First-principles data

YIrAs (I41md) by PET-MAD-S 1.6 (machine-learned potential) → elastic constant C44 33.70 GPa, highest zone-centre vibration of the computed cell 268.3 cm⁻¹, Poisson's ratio (Hill average) 0.391, longitudinal speed of sound in a polycrystal 4.267 km/s, transverse speed of sound in a polycrystal 1.808 km/s, elastic Debye temperature 223.6 K
HfRh2As2 (P-3m1) by PET-OMat-S (machine-learned potential) → elastic constant C44 51.19 GPa, highest zone-centre vibration of the computed cell 245.1 cm⁻¹, Poisson's ratio (Hill average) 0.358, longitudinal speed of sound in a polycrystal 4.482 km/s, transverse speed of sound in a polycrystal 2.106 km/s, elastic Debye temperature 271.3 K
TaZrInGa (P4mm) by PET-OMAD-S (machine-learned potential) → elastic constant C44 90.43 GPa, highest zone-centre vibration of the computed cell 233.2 cm⁻¹, Poisson's ratio (Hill average) 0.368, longitudinal speed of sound in a polycrystal 4.115 km/s, transverse speed of sound in a polycrystal 1.882 km/s, elastic Debye temperature 239.0 K
tetragonal CoZr₂ (I4/mmm) by MACE-MPA-0 (machine-learned potential) → elastic constant C44 37.20 GPa, highest zone-centre vibration of the computed cell 192.7 cm⁻¹, Poisson's ratio (Hill average) 0.369, longitudinal speed of sound in a polycrystal 4.874 km/s, transverse speed of sound in a polycrystal 2.219 km/s, elastic Debye temperature 281.2 K; vs experiment: CoZr2 (I4/mcm): Debye temperature = 260 K (polycrystal, calorimetric, T^3 term of low-temperature specific heat at 9 T); CoZr2 (tetragonal CuAl2-type, I4/mcm): transverse speed of sound = 1.736 km/s (300 K, ultrasonic sound velocity)
tetragonal Al₂CuTi₂ (I4mm) by EAM (force field) (remark: doubtful: it relaxed to a cell whose proportions differ from the given one's by over 8%) → elastic constant C44 39.93 GPa, highest zone-centre vibration of the computed cell 278.2 cm⁻¹, Poisson's ratio (Hill average) 0.329, longitudinal speed of sound in a polycrystal 5.093 km/s, transverse speed of sound in a polycrystal 2.569 km/s, elastic Debye temperature 338.4 K
tetragonal ordered CdS₀.₂₅Se₀.₂₅Te₀.₅ (I4̄) by Stillinger-Weber (force field) → elastic constant C44 29.49 GPa, highest zone-centre vibration of the computed cell 339.7 cm⁻¹, Poisson's ratio (Hill average) 0.274, longitudinal speed of sound in a polycrystal 3.829 km/s, transverse speed of sound in a polycrystal 2.136 km/s, elastic Debye temperature 228.2 K
tetragonal AgTi₄ (I4/mmm) by MACE-MPA-0 (machine-learned potential) → elastic constant C44 64.75 GPa, highest zone-centre vibration of the computed cell 268.4 cm⁻¹, Poisson's ratio (Hill average) 0.372, longitudinal speed of sound in a polycrystal 5.416 km/s, transverse speed of sound in a polycrystal 2.445 km/s, elastic Debye temperature 317.0 K
hexagonal AgGa₂HgO₄ (P6̄m2) by SevenNet-l3i5 (machine-learned potential) → elastic constant C44 11.92 GPa, highest zone-centre vibration of the computed cell 641.1 cm⁻¹, Poisson's ratio (Hill average) 0.358
tetragonal NiRh₂W (I4/mmm) by PET-OMat-S (machine-learned potential) → elastic constant C44 156.2 GPa, highest zone-centre vibration of the computed cell 228.4 cm⁻¹, Poisson's ratio (Hill average) 0.300, longitudinal speed of sound in a polycrystal 5.659 km/s, transverse speed of sound in a polycrystal 3.025 km/s, elastic Debye temperature 420.7 K
tetragonal MoPt₂ (I4/mmm) by SevenNet-l3i5 (machine-learned potential) (remark: doubtful: it relaxed to a cell whose proportions differ from the given one's by over 8%) → elastic constant C44 99.96 GPa, Poisson's ratio (Hill average) 0.397, longitudinal speed of sound in a polycrystal 4.268 km/s, transverse speed of sound in a polycrystal 1.765 km/s, elastic Debye temperature 237.8 K
tetragonal GaO₄V (I4̄) by SevenNet-l3i5+D3(BJ) (machine-learned potential) → elastic constant C44 7.39 GPa, Poisson's ratio (Hill average) 0.100
hexagonal HfInTi₃Zr₃ (P6̄m2), 1/1 superlattice by PET-OMat-S (machine-learned potential) → elastic constant C44 25.99 GPa, highest zone-centre vibration of the computed cell 194.2 cm⁻¹, Poisson's ratio (Hill average) 0.362, longitudinal speed of sound in a polycrystal 4.276 km/s, transverse speed of sound in a polycrystal 1.988 km/s, elastic Debye temperature 242.3 K
tetragonal ordered Hf₀.₅Zr₀.₅NiSi₂ (P4mm) by MACE-MPA-0 (machine-learned potential) → elastic constant C44 118.5 GPa, highest zone-centre vibration of the computed cell 349.9 cm⁻¹, Poisson's ratio (Hill average) 0.229, longitudinal speed of sound in a polycrystal 6.075 km/s, transverse speed of sound in a polycrystal 3.601 km/s, elastic Debye temperature 480.8 K
rhombohedral InScTe₂ (R3m) by PET-OMat-S (machine-learned potential) → elastic constant C44 20.07 GPa, Poisson's ratio (Hill average) 0.258, longitudinal speed of sound in a polycrystal 3.173 km/s, transverse speed of sound in a polycrystal 1.813 km/s, elastic Debye temperature 190.2 K
tetragonal ordered Sn₀.₅Si₀.₅O₂ (I4̄m2) by DFT (PBEsol) → elastic constant C44 68.07 GPa, highest zone-centre vibration of the computed cell 847.4 cm⁻¹, Poisson's ratio (Hill average) 0.332, longitudinal speed of sound in a polycrystal 7.355 km/s, transverse speed of sound in a polycrystal 3.689 km/s, elastic Debye temperature 550.9 K
tetragonal GaNiPt₂ (I4/mmm) by SevenNet-l3i5 (machine-learned potential) → elastic constant C44 72.38 GPa, Poisson's ratio (Hill average) 0.381, longitudinal speed of sound in a polycrystal 4.191 km/s, transverse speed of sound in a polycrystal 1.838 km/s, elastic Debye temperature 254.6 K